Simulation summary

K₂BaMgP₂ (P-4m2, no. 115) | DFT (LDA) | calculated energy band gap 0.3 eV
CdZn₃SeTe₃ (Amm2, no. 38) | evGW0@PBEsol | calculated energy band gap 1.7 eV
K2NiF4-type C2S, -1% biaxial strain parallel to (100) | rigid-ion Morse (force field) (remark: without LO-TO splitting) | highest Γ-point phonon frequency 849 1/cm
CdScSbTe (R3m, no. 160) | SCAN | calculated direct band gap 1.706 eV
beta-lutetium pyrosilicate | N12 | orientationally averaged electronic relative permittivity εr,∞ 3.110 | static refractive index n(0) averaged over directions 1.764 [experiment: Lu2Si2O7 (C2/m): refractive index 1.74 (Ce-doped)]
Sr₃SeTe₂ (P-3m1, no. 164), in the unit cell of Ba₃SeTe₂ | DFT-HSE06 | calculated direct band gap 2.768 eV
CuAgIn (Cc, no. 9) | WC | density of states within about 0.4 eV of the Fermi energy 0.228 states/eV per atom
Ga₂Al₂PSb₃ (Cm, no. 8) | DFT (LDA) | calculated direct band gap 0.464 eV
zinc-blende ZnS, uniaxially strained by +2% along [001] | PBEsol+U+D3(BJ)-ATM | static dielectric constant κ 9 [experiment: unstrained ZnS (β, F-43m): static permittivity 8.6 (300 K)]
CsZn2 (Imma) | DFT (LDA) (remark: without LO-TO splitting) | highest Γ-point phonon frequency 276 1/cm
SnHfSSe₃ (P3m1, no. 156) | PET-OMat-S+D3(BJ) (machine-learned potential) | VRH shear modulus G 24.65 GPa | Hill-averaged Young's modulus 60.94 GPa | single-crystal elastic constant C11 121.0 GPa | single-crystal elastic constant C12 32.09 GPa | single-crystal elastic constant C13 12.53 GPa | single-crystal elastic constant C33 42.09 GPa
ZrRh₂Cu (Fm-3m, no. 225) | DFT-r2SCAN | V/N 15 Å3/atom
Cs3KCu3Ag (Pmm2) | DFT-r2SCAN | E_f 0.3 eV/atom
FeB₂ (iron diboride) (R-3m, no. 166) | DFT-PBEsol | V/N 7 Å3/atom [experiment: FeB2 (P6/mmm): volume 8.12 Å³/atom (diffraction)]
InZn₅ (P4/mmm, no. 123) | DFT-HSE06 (remark: without LO-TO splitting) | highest Γ-point phonon frequency 158 1/cm
CuNiO2 (C2/m), +1% biaxial strain in the (001) plane | r²SCAN+rVV10 (remark: doubtful) | largest local magnetic moment (spin contribution) 1.556 Bohr magnetons | elastic strain energy 1.729 meV per atom | average in-plane stress (tensile positive) 2.934 GPa
MgCdZn₂Te₄ (P-42m, no. 111) | PET-MAD-S 1.6+D3(BJ) (machine-learned potential) | lowest zone-centre optic mode frequency (negative when imaginary) 47.33 1/cm | average κL at 300 K 7.934 W/m·K | lattice thermal conductivity perpendicular to the c axis at 300 K 8.213 W/m·K | lattice thermal conductivity parallel to c (300 K) 7.378 W/m·K | directionally averaged lattice thermal conductivity at 300 K without isotope scattering 8.181 W/m·K
W₃Zn₂CdIn₆ (Fmmm, no. 69), in the unit cell of W₃Zn₂CdAl₆ | DFT-HSE06 | density of states within about 0.4 eV of the Fermi energy 0.082 states/eV per atom
Ta₂NbAsP₂ (Amm2, no. 38), uniaxially strained by -3% along [001] | DFT-r2SCAN (remark: without LO-TO splitting) | highest Γ-point phonon frequency 383 1/cm
Ta3NbRh4In2 (Amm2), +1.6% biaxial strain in the (010) plane | WC | density of states within about 0.2 eV of the Fermi energy 0.735 states/eV per atom
Hf2TeSeS8 (P-1) | r²SCAN+D3(BJ)+SOC | V/N 23 Å3/atom
PbCd2SeTe2 (P3m1), on the lattice of PbGe2SeTe2 | vdW-DF2 | density of states within about 0.2 eV of the Fermi energy 0.138 states/eV per atom
HfNiSi₂ (P4/nmm, no. 129) | r²SCAN+SOC | density of states within about 0.2 eV of the Fermi energy 0.555 states/eV per atom
TiCr5 (C2/m), -2.4% biaxial strain in the (010) plane, other dimensions held | DFT-r2SCAN | lowest zone-centre optic mode frequency (negative when imaginary) 233.5 1/cm
TiTaMoAl (Pmmm, no. 47) | PET-MAD-S 1.6 (machine-learned potential) | VRH shear modulus G 58.89 GPa | Hill-averaged Young's modulus 156.8 GPa | isotropic Poisson ratio (VRH) 0.331 | isotropic aggregate VP 5.087 km/s | vt (polycrystal) 2.556 km/s | elastic-constant Debye temperature TD 337.3 K
LiZrPdIn (F-43m, no. 216) | WC | hole effective mass mh* harmonically averaged over directions 0.680 m_e
MgZn₃Se₃Te (P3m1, no. 156), -1% biaxial strain parallel to (11-20) | DFT-PBEsol | elastic strain energy 1.449 meV per atom | average in-plane stress (tensile positive) -0.936 GPa
SrYNO (P4/mmm, no. 123) | DFT (LDA) (remark: without LO-TO splitting) | highest Γ-point phonon frequency 437 1/cm
KPN₂ (Fd-3m, no. 227) | TASK (remark: doubtful) | hole effective mass mh* harmonically averaged over directions 0.622 m_e
Ta3Li2 (I4/mmm) | r²SCAN+D3(BJ) | calculated energy band gap 0.0 eV
Mo₆Sn₂O (P-3m1, no. 164) | PBEsol+DMFT | calculated energy band gap 0.0 eV
ordered Ba₀.₇₅Sr₀.₂₅O (Pm-3m, no. 221) | DFT-PBEsol | V/N 20 Å3/atom